Computed values

[r2SCAN meta-GGA] CoNi₂B₃ in C2/m: volume = 8 A^3/atom
[PBE+rVV10L] B2 NiGa: volume = 12 A^3/atom; vs observed: volume = 12.09 Å³/atom (diffraction)
[GGA-PBEsol] Chevrel-phase NaMo₆Se₈, (10-10) in-plane biaxial strain of +3%: volume = 21 A^3/atom; vs observed: unstrained NaMo6Se8 (R-3): volume = 20.66 Å³/atom (300 K, diffraction)
[DFT-LDA] PbSnTe₂ in R-3m: volume = 31 A^3/atom
[PET-OMat-S (machine-learned potential)] Ru₄Ge₃Pb in R3: volume = 16 A^3/atom
[PBE+D3(BJ)] bismuthinite (Bi₂S₃), (001) in-plane biaxial strain of +2.4%: volume = 25 A^3/atom; vs observed: unstrained Bi2S3 (Pnma): volume = 25.36 Å³/atom (diffraction)
[PET-OMat-S (machine-learned potential)] Li₄InH₄ in I4/m: volume = 11 A^3/atom
[GGA-PBE] Nb₂O₂F₃ in C2/c, (001) in-plane biaxial strain of +1%: volume = 13 A^3/atom; vs observed: unstrained Nb2O2F3 (C2/c): volume = 12.79 Å³/atom (296 K, diffraction)
[GGA-PBE] B2 ScAl in Pm-3m, (001) in-plane biaxial strain of -2.4%: volume = 19 A^3/atom
[DFT-LDA] HgSe in P6₃/mmc: volume = 23 A^3/atom; vs observed: HgSe (F-43m): volume = 27.98 Å³/atom (diffraction)
[SevenNet-0 (machine-learned potential)] CuTaS₃ in Pnma, (001) in-plane biaxial strain of +2%: volume = 21 A^3/atom; vs observed: unstrained CuTaS3 (Pnma): volume = 19.80 Å³/atom (diffraction)
[GGA-PBE] Rb2CaZnF6 in P4/mmm: volume = 17 A^3/atom
[GGA-PBEsol] GaAlAsSb in R3m: volume = 26 A^3/atom
[PBE+D3(BJ)] TaWS₂Se₂ in P3m1, (0001) in-plane biaxial strain of -0.5%: volume = 19 A^3/atom
[PBE+D3(BJ)] WMoSe4 in P-6m2, -0.8% biaxial strain in the (0001) plane: volume = 20 A^3/atom
[r2SCAN meta-GGA] L10 FePt in P4/mmm: volume = 14 A^3/atom; vs observed: volume = 13.70 Å³/atom (diffraction)